* amorphous Si$_{3}$N$_{4}$ with 4.3×10¹⁴ cm⁻² NH$_{2}$ and 4.3×10¹⁴ cm⁻² NH, reaction N-H* + Ru(EtCp)(NC4H4) → N-Ru(EtCp)* + pyrrole (Ru(EtCp)(NC4H4) = (ethylcyclopentadienyl)(pyrrolyl)ruthenium) at a full inhibitor layer of acetylacetone (enol) (bound by Hacac + NH2* → C5H7O2* + NH3; 3.4 per nm²), less one molecule per cell,, 1.16 nm² supercell, gas pressure 10 Pa: transition-state theory on optB88-vdW//r2SCAN+rVV10 (remark: not checked against measurements; its edge-sharing tetrahedra may be unusually reactive; one patch of a glass that a learned potential made; the slab has a lower form; with estimated vibrations) log10 of the net rate per site in s⁻¹, ignoring competing reactions (150 °C) -17.4, log10 of the net rate per site in s⁻¹, ignoring competing reactions (250 °C) -14.4, log10 of the net rate per site in s⁻¹, ignoring competing reactions (350 °C) -12.4
* a-HfO$_{2}$ with an OH site density of 6.7 sites/nm², (cyclopentadienyl)tris(dimethylamido)hafnium adsorbed on a full inhibitor layer of pyrrole (bound by pyrrole + OH* → C4H4N* + H2O; 3.3 per nm²), less one molecule per cell,, 1.19 nm² supercell: transition-state theory on ωB97M-V//r2SCAN+rVV10 (remark: not checked against measurements; one patch of a glass that a learned potential made; with estimated vibrations) Arrhenius activation energy of molecular desorption (250 °C) 1.38 eV, log10 of the rate constant of molecular desorption in s⁻¹ (150 °C) 2.6, log10 of the rate constant of molecular desorption in s⁻¹ (250 °C) 5.8, log10 of the rate constant of molecular desorption in s⁻¹ (350 °C) 7.9
* InGaZnO$_{4}$ (amorphous, 6.9 surface OH per nm²), C atom (bonded to O, and to O and Ga of the surface) of intact adsorbed CO, adsorbate coverage of 0.86 per nm²: r2SCAN ΔSCF on r2SCAN+rVV10 geometries (remark: not checked against measurements; one small patch, and a learned potential made the glass; the surface is metastable, as it has a lower form; at best metastable, as a reacted form is lower; a bond of the surface opens; less sure, as electrons probably drifted into a level that the hole pulls down) core-level C 1s binding-energy shift (relative to C bonded to O in gaseous CO) -4.03 eV, final-state (screening) part of the C 1s shift (relative to C bonded to O in gaseous CO) -4.20 eV
* Si-Si oxidation by H$_{2}$O$_{2}$(aq) at Si(OH)$_{2}$-Si (edge of H-passivated Si10 cage, Si(100) cluster model), explicit solvation by 3 extra waters, 1 molar etchant, oxidation in more than one elementary step: r2SCAN-D4/SMD//B3LYP-D4 (remark: this method missed its lab check) Gibbs energy barrier at 25 °C (largest rise from the reactants or any minimum reached first) 53.5 kJ/mol, log10 of the Eyring rate per bond in s⁻¹ (25 °C, 1 mol/L of etchant) 3.4
* aqueous oxidation of the Si-Si bond of SiH3-SiH3 (a cluster model of silicon) by H2O2 with H3O⁺, +3 explicit H2O, [preassociated etchant] = 1 M, one-step oxidation: ωB97M-V/SMD//B3LYP-D4 (remark: this method missed its lab check) Gibbs energy barrier at 25 °C (largest rise from the reactants or any minimum reached first) 134.5 kJ/mol, log10 of the Eyring rate per bond in s⁻¹ (25 °C, 1 mol/L of preassociated etchant) -10.8
* 4H-SiC in P6$_{3}$mc, No. 186, interstitial iridium (Ir$_{\mathrm{i}}$), net magnetization 0 μB (q = +3), 1 μB (q = +2): HSE06 + one-dimensional multiphonon theory (remark: one charge is never the lowest (negative U); the carrier changes its orbital on the way; from an extrapolated curve; other routes probably dominate; depends on where the coupling is taken; such values missed their lab check badly, and real capture can be far faster) direct multiphonon capture cross-section at 300 K (electron capture at charge +3) 5.3e-21 cm², direct multiphonon capture cross-section at 150 K (electron capture at charge +3) 4.3e-21 cm², direct multiphonon capture cross-section at 450 K (electron capture at charge +3) 1.3e-20 cm², direct multiphonon capture coefficient at 300 K (electron capture at charge +3) 1e-13 cm³/s, activation energy of the capture cross-section near 300 K (electron capture at charge +3) 0.04 eV
* polar Pca2₁ phase of Hf$_{0.5}$Zr$_{0.5}$O$_{2}$ with 12.5 cat.% Sc and compensating vacancies on 3.12% of O sites, (111)-oriented film at 0% biaxial strain, single Hf$_{14}$Zr$_{14}$Sc$_{4}$O$_{62}$ special quasirandom structure: r2SCAN+rVV10 effective coordination number of O 3.4, mean bond length of O 2.134 Å
* B4 ZnO, complex of a zinc interstitial and a substitutional nitrogen impurity at the oxygen site (Zn$_{\mathrm{i}}$–N$_{\mathrm{O}}$), charge +1, atom: N with 5 Zn at 1.94 to 2.03 Å, part of the defect: PBEsol ΔSCF on r2SCAN geometries (remark: such values missed their lab check) core-level N 1s binding-energy shift (relative to N on O's site at charge -1) 1.71 eV
* amorphous InZnO_x (In/Zn = 1/3), O atom (neighbours Zn at 1.97 Å (which has 4 O), Zn at 2.00 Å (4 O), Zn at 2.05 Å (4 O), Zn at 2.16 Å (4 O); 1.97 Å from the defect) at an O vacancy (charge +2; the missing O was bonded to 2 In and 2 Zn; nearest metals Zn at 1.8 Å, Zn at 2.4 Å, In at 2.6 Å, Zn at 2.6 Å and In at 2.7 Å): LAK on r2SCAN geometries (remark: such values missed their lab check; a learned potential made the glass) quadrupole coupling C_Q of ¹⁷O -3.76 MHz, field-gradient asymmetry η 0.45
* bare Mo(110), reaction Ru(tmm)(CO)3 → C7H5O3Ru* + H* (by C-H scission; Ru(tmm)(CO)3 = tricarbonyl(trimethylenemethane)ruthenium) at a full inhibitor layer of pyridine (bound by pyridine → C5H4N* + ½ H2; 4.6 per nm²), 1.54 nm² cell, gas at 10 Pa: transition-state theory on optB88-vdW//r2SCAN+rVV10 (remark: not checked against measurements; assumes that the H is carried off; with estimated vibrations) log10 of the net rate per site in s⁻¹, ignoring competing reactions (150 °C) -25.2, log10 of the net rate per site in s⁻¹, ignoring competing reactions (250 °C) -21.0, log10 of the net rate per site in s⁻¹, ignoring competing reactions (350 °C) -18.1
* the gas-phase dissociative electron attachment e⁻ + c-Si5H10 → H9Si5⁻ (SMILES [SiH]1[SiH2][SiH2][SiH2][SiH2]1) + H, parent molecule: cyclopentasilane: PBE0-D3(BJ)//ωB97X-D3(BJ) (remark: not checked against measurements) thermochemical threshold energy at 0 K 1.13 eV
* (2×1) Ge(100) with one hydrogen atom chemisorbed on each atom of the surface dimers, etch step (*Ge)2GeF2 + F2(g) → (*Ge)GeF3 + *GeF (F2 breaking the Ge-Ge back bond; once the site has reacted with 1 HF), 1.28 nm² surface cell: r2SCAN+rVV10 (remark: not checked against measurements) reaction energy (from the separated reactants to the product) -6.17 eV, reaction energy (from the separated reactants to the product, at the best site found) -6.36 eV
* c-C(CHC)CHCHCHCH/Ir(111): rev-vdW-DF2 (remark: this method missed its lab check) formation energy (against CH4(g) and H2(g)) 6.11 eV
* bare Si(100), with buckled dimers (p(2×2)), one impact of a neutral 25 eV He atom, incident along the normal, on a line that passes 1.79 Å from Si at the top and 0.84 Å from Si 1.4 Å below the top, slab at 0 K, depths below the host's highest atom, negative above it: r2SCAN molecular dynamics (remark: one trajectory, not a mean) distance from the projectile to its nearest atom (at 12.4 fs) 1.25 Å, distance from the projectile to its nearest atom (at 14.8 fs) 1.12 Å, distance from the projectile to its nearest atom (at 47.7 fs) 0.98 Å, distance from the projectile to its nearest atom (at 55.9 fs) 2.19 Å, distance from the projectile to its nearest atom (at 142.7 fs) 1.53 Å, distance from the projectile to its nearest atom (at 252.4 fs) 1.73 Å
* two-atom system of uncharged Mo and I in free space, most stable electronic state found, E = 0 for the dissociated atoms: scalar-relativistic PBE0 (remark: not checked against measurements) interaction energy (0.8 Å apart) 635.2 eV, interaction energy (0.9 Å apart) 404.6 eV, interaction energy (1 Å apart) 266.6 eV, interaction energy (1.1 Å apart) 178.4 eV, interaction energy (1.2 Å apart) 120.3 eV, interaction energy (1.3 Å apart) 81.64 eV
* the gas-phase dissociation Te(NMe2)(OH)⁻ → Te(NMe2)⁻ + OH: ωB97M-V//ωB97X-D3(BJ) (remark: not checked against measurements) dissociation energy at 0 K 1.73 eV
* the gas-phase ligand exchange Cu(dmap)2 + AlH3 → CuH(dmap) + AlH2(dmap), dmap: 1-dimethylamino-2-propoxide: ωB97X-D3(BJ) Cu-H distance (new bond in the first product) 1.52 Å, Cu-H Mayer bond order (new bond in the first product) 0.94, Hirshfeld charge on the Cu in the first product 0.47 e, Al-O distance (new bond in the second product) 1.75 Å, Al-O Mayer bond order (new bond in the second product) 1.46, Hirshfeld charge on the Al in the second product 0.37 e
* amorphous indium gallium zinc oxide with an atomic ratio of In:Ga:Zn = 4:1:1, O atom (neighbours Zn at 1.98 Å (which has 5 O), In at 2.13 Å (4 O), In at 2.16 Å (6 O), In at 2.22 Å (6 O); 2.96 Å from the defect) at an O vacancy (charge 0; the missing O was bonded to 2 In, 1 Ga and 1 Zn; nearest metals Ga at 1.3 Å, In at 2.0 Å, In at 2.4 Å, Zn at 2.5 Å and In at 3.5 Å), broadened by 1 eV, energy scale aligned to the experimental peak of ZnO: r2SCAN with half a core hole (remark: such values missed their lab check; a learned potential made the glass) peak energy of the O K-edge absorption (5th of 6 peaks) 541.2 eV, peak energy of the O K-edge absorption (6th of 6 peaks) 543.1 eV
* Al$_{2}$O$_{3}$/Al$_{0.25}$Ga$_{0.75}$N(0001) interface, Al atom (bonded to 4 O at 1.78 to 1.88 Å; 2.0 Å from the defect's centre; 4.9 Å into the amorphous Al2O3 from the interface at the Ga face (0001) of Al0.25Ga0.75N) at an O vacancy (charge 0; 3.9 Å into the amorphous Al2O3 from the interface at the N face (000-1) of Al0.25Ga0.75N) in a stack: r2SCAN ΔSCF on HSE06 geometries (remark: atoms' shifts narrowly missed their lab check; one small model of the interface; the glass has partly ordered; the frozen core made Al's shifts 12% off in test molecules) core-level Al 2p binding-energy shift (relative to the same atom without the defect) -0.25 eV
* Cl on O's site in amorphous In-Ga oxide (In:Ga = 1:2), at an O site originally bonded to Ga at 1.86 Å, Ga at 1.87 Å, Ga at 2.06 Å: DD-PBE0 (remark: a learned potential made the glass; not checked against measurements; one site in one model; includes a lasting rearrangement of the glass) transition level below conduction band (+1/-1) -0.43 eV
* zinc-blende GaP, substitutional boron impurity at the phosphorus site (B$_{\mathrm{P}}$): DD-RSH-CAM (remark: may be too deep) emission width at 300 K (electron capture at charge -1) 0.29 eV
* H_i in a-In-Ga-O (In:Ga = 3:1), +1 charge, hydroxyl H on an O linked to Ga at 2.15 Å and In at 2.18, 2.33 Å, next O at 1.87 Å from H: DFT-r2SCAN (remark: a learned potential made the glass; this method's wavenumbers just missed their lab check) harmonic O-H stretch wavenumber 3460 cm-1, O-H bond length 0.981 Å, Bader charge of H 0.59 e
* amorphous SiO2 with 4.1 OH per nm², reaction [C2H3O2]* + Ru(acac)3 → acac* + [C2H3O2]Ru(acac)2 (Ru(acac)3 = tris(acetylacetonato)ruthenium) at a full inhibitor layer of acetic acid (bound by AcOH + OH* → C2H3O2* + H2O; 3.4 per nm²), less one molecule per cell,, 1.45 nm² cell: r2SCAN+rVV10 (remark: one patch of a glass that a learned potential made; the slab has a lower form) Bader charge of the reacting Si atom at the transition state 3.33 e, Bader charge of the reacting Ru atom at the transition state 1.70 e
* Ti3Pt5 in Ibam, axes a < c < b: DFT-r2SCAN lattice constant a 5.450 Å, lattice constant b 10.984 Å, lattice constant c 8.223 Å [experiment: a = 5.441, b = 10.953, c = 8.169 Å (diffraction, on the paper's own axes)]
* zinc-blende AlSb, interstitial zinc (Zn$_{\mathrm{i}}$), at the chemical-potential limit giving the lowest formation energy, Δμ(Zn) = 0 eV (elemental reference): r2SCAN+rVV10 with HSE06 band edges (remark: a lower state may be missing; not checked against measurements) formation energy with Fermi level at valence band top (charge +2) 0.85 eV, formation energy with Fermi level at valence band top (charge +1) 1.05 eV, formation energy with Fermi level at valence band top (charge 0) 1.66 eV, formation energy with Fermi level in mid gap 1.66 eV
* otherwise clean mixed-dimer InP(001)-(2×4) surface, reaction AsH2C(CH3)3(g) + CH3* → AsHC(CH3)3* + CH4(g) (exchange with a surface group; the molecule's H atom bonds to the surface group's C atom, and the rest of the molecule stays on the surface) at a surface In atom, co-adsorbed H on an adjacent P, slab supercell with 2.77 nm² surface area per side: RPBE//r2SCAN+rVV10 (remark: not checked against measurements) adsorption energy before reaction (negative if bound) 0.07 eV, reaction energy (from the separated reactants to the separated products) -0.49 eV, reaction energy (from the separated reactants to the adsorbed products, before desorption) -0.42 eV, desorption energy of the gaseous product -0.07 eV
* one W atom on free-standing monolayer 1H-WS2 with one W vacancy: rev-vdW-DF2 on r2SCAN+rVV10 geometries (remark: the same calculation in r2SCAN+rVV10 missed its lab check) binding energy (at its deepest site, against the free atom, positive if bound) 15.32 eV, energy relative to an adatom on the pristine sheet (at its deepest site) -13.69 eV
* wurtzite AlN with 33.3% Sc on the cation sublattice, (0001) layer under equibiaxial strain of -3%, one Al$_{32}$Sc$_{16}$N$_{48}$ special quasi-random cell, domain-wall-free polarity inversion through the h-BN-like layered structure: DFT-r2SCAN (remark: not checked against measurements) switching barrier 476.7 meV per formula unit, energy of the reversed state relative to the start, with the dopants left in place 1.5 meV per formula unit
* intermediate in the aqueous cleavage of the Ge-Si bond of GeH2(SiH3)-SiH3 (a cluster model of SiGe) by water, 3 further explicit waters, in pure water, direct path with no adduct; at this point: with the bond broken and a new group on the center: ωB97M-V/SMD//B3LYP-D4 intrinsic atomic orbital charge on the central Ge 0.64 e, intrinsic atomic orbital charge on the leaving Si -0.28 e, Ge-O Wiberg bond order (new bond) 0.60
* monoclinic ZrO2 in P21/c, vacancy of O next to a vacancy of Zr, charge -3, spin 1/2, on the O site with 3 Zr at a mean 2.09 Å, about C1 symmetry, nucleus: Zr with 6 O at 2.04 to 2.26 Å, with the most spin: DD-PBE0 on HSE06 geometries net spin on the atom (in its Voronoi cell) 0.398 electrons
* unsupported (110) nanosheet comprising 6 cationic layers of t-Hf$_{0.5}$Zr$_{0.5}$O$_{2}$ (P42/nmc), uncapped, strained -1.5% along both in-plane axes, Hf and Zr each occupying every other cation plane, face indexed on a 3.6 × 3.6 × 5.2 Å lattice: r2SCAN+rVV10 (remark: not checked against measurements; it may have no barrier to the lower form; only metastable; the k-mesh can miss a band edge) electron affinity (from the bulk band edge, mean of both faces) 3.52 eV
* amorphous indium gallium zinc oxide with an atomic ratio of In:Ga:Zn = 5:1:3, O atom (bonded to 2 In, 1 Ga and 1 Zn; 3.06 Å from the defect) at an O vacancy (charge +2; the missing O was bonded to 3 In and 1 Ga; nearest metals In at 2.3 Å, In at 2.3 Å, Ga at 2.5 Å, In at 2.6 Å and In at 3.4 Å): DFT-r2SCAN (remark: such values missed their lab check; a learned potential made the glass) quadrupole coupling C_Q of ¹⁷O 2.32 MHz, field-gradient asymmetry η 0.58